| Formula | Symmetry | System | Theory | Result | observed |
|---|---|---|---|---|---|
| cubic AlFrO2 | Fd-3m | - | PBEsol | volume 17.1 Å³ per atom | - |
| A-type yttrium sesquioxide | - | (0001) plane strained biaxially by +2.4%, remaining dimensions unchanged | r2SCAN | E_strain 18.73 meV atom⁻¹; mean in-plane normal stress in the tension-positive convention 8.725 GPa | - |
| rhombohedral AuLiH2 | R-3m | - | PET-MAD-S 1.6 (machine-learned potential) | E_f -0.25 eV/atom | - |
| orthorhombic Al5Mo | Amm2 | - | PBEsol | volume 15.4 Å³ per atom | Al5Mo (R-3c): volume 15.47 Å³/atom (diffraction) |